DFT results

Task: estimate the LAK result for YHfFe₂CGe₂ (space group Cm) (at 7.5 GPa).
Answer: theoretical band gap 0.00 eV

Q: What does RPA@PBEsol give for NbFe₃ (space group Pm3̄m) (remark: doubtful: it includes the strain energy of another functional's geometry)?
A: The E_f is 0.14 eV/atom.

Q: What does DFT (r2SCAN) give for TaMoRu₃Co₃ (space group P4̄m2)?
A: The atomic volume is 13.0 Å³/atom.

Q: What does hybrid DFT (HSE06) give for Mg₂LaBiO₆ (space group R3) (R3 order with 25% unlike pairs)?
A: The energy measured from that of the R3 ordering with an unlike-pair fraction of 100% is 39.01 meV atom⁻¹.

Q: What does optB86b-vdW give for Ta₂Co₃Si (space group P6₃/mmc)?
A: The DOS within ~0.4 eV of EF is 1.015 states/eV per atom.

Task: estimate the PET-MAD-S 1.6 (machine-learned potential) result for SrTiH₄ (space group R3̄m).
Answer: atomic volume 10.7 Å³/atom

Task: estimate the DFT (r2SCAN) result for Hf₃Nb₃N₄O₆ (space group Amm2) (remark: doubtful: the average over energy may be far from the value at the Fermi level itself, and can even change the other way).
Answer: DOS within ~0.4 eV of EF 0.269 states/eV per atom

Task: estimate the hybrid DFT (HSE06) result for MgAlInHfO₆ (space group R3).
Answer: E_f -2.84 eV/atom

Q: What does DFT-PBEsol give for Al8PAs5Sb2 (space group R3m) (remark: without LO-TO splitting)?
A: The maximum zone-center phonon frequency (no LO-TO splitting) is 428 cm⁻¹.

Q: What does DFT (r2SCAN) give for Rb₂AgF₅ (space group P4/mmm) (-1.5% uniaxial strain along [100])?
A: The unit cell dimension c is 4.372 angstrom, the mass per unit volume is 4.023 g/cm^3, the nearest-neighbor distance averaged over all atoms is 2.267 angstrom, the shortest Rb–neighbor distance in the first coordination shell is 2.947 angstrom, the longest Rb bond length in the first coordination shell is 3.040 angstrom and the strain averaged over the two transverse directions is 0.241 %.

Q: What does hybrid DFT (HSE06) give for MgSnBi₂ (space group I4̄2d) (at 6 GPa)?
A: The theoretical band gap is 0.29 eV.

Q: What does HSE06+D3 give for monosilane (space group C2/c) (at 6 GPa)?
A: The theoretical minimum direct energy gap is 6.529 eV and the median photon energy hν for optical transitions is 9.515 eV.

Task: estimate the GAM result for LaGaWO₆ (space group P312).
Answer: average electron effective mass 0.96 m_e

Q: What does MS-B86bl give for Al₅NAs₂Sb₂ (space group Cm) (at 2 GPa)?
A: The DOS within ~0.2 eV of EF is 0.074 states/eV per atom.

Q: What does DFT-PBEsol give for FeRu₃ (space group I4/mmm)?
A: The DOS within ~0.4 eV of EF is 1.185 states/eV per atom, the highest spin moment of any atom is 1.760 μ_B, the magnetocrystalline anisotropy energy (positive for an easy axis) is 0.062 meV atom⁻¹, the magnetocrystalline anisotropy energy density (positive for an easy axis) is 0.776 MJ/m³ and the orbital part of the moment on the most strongly magnetic element is 0.058 μ_B.

Task: estimate the GW (G₀W₀@HSE06) result for ZrPtS4 (space group P2/m) (+1% uniaxial strain along [001]).
Answer: theoretical band gap 1.85 eV

Q: What does r2SCAN-L give for MgV₂TaO₆ (space group R3)?
A: The highest spin moment of any atom is 2.209 μ_B.

Experiment gives unstrained PbGe4O9 (C2) a volume of 12.59 Å³/atom (diffraction).
Task: estimate the PET-MAD-S 1.6 (machine-learned potential) result for lead tetragermanate (space group C2) (+1.2% uniaxial strain along [100]).
Answer: atomic volume 12.8 Å³/atom

Q: What does DFT-PBEsol give for CuAu-ordered CuInS2 (space group P-4m2) (+0.5% uniaxial strain along [110])?
A: The strain energy is 0.055 meV atom⁻¹ and the stress along the uniaxial loading direction (positive for tension) is 0.206 GPa.

Q: What does DFT (r2SCAN) give for CdSc₂SnO₆ (space group R3)?
A: The modulus of rigidity (Hill average) is 68.43 GPa, the Young's modulus (Voigt–Reuss–Hill average) is 181.3 GPa, the C11 is 290.3 GPa, the C12 is 151.8 GPa and the C13 is 112.9 GPa.

Task: estimate the DFT-PBEsol result for La₄Sn₃ (space group R3̄).
Answer: lowest optical-branch frequency at the BZ center (negative for an imaginary mode) 41.56 cm⁻¹

Task: estimate the DFT-PBEsol result for Co₃Sn₂Pd₂Ni (space group P4̄m2).
Answer: E_f -0.09 eV/atom

Q: What does HSE06+D3 give for C₂ZnN₂ (space group I4̄2d)?
A: The theoretical minimum direct energy gap is 7.292 eV.

In experiments on TiCo2 (Fd-3m), the volume is 12.55 Å³/atom (diffraction).
Task: estimate the WC result for C15 TiCo₂ (space group Fd3̄m).
Answer: atomic volume 11.8 Å³/atom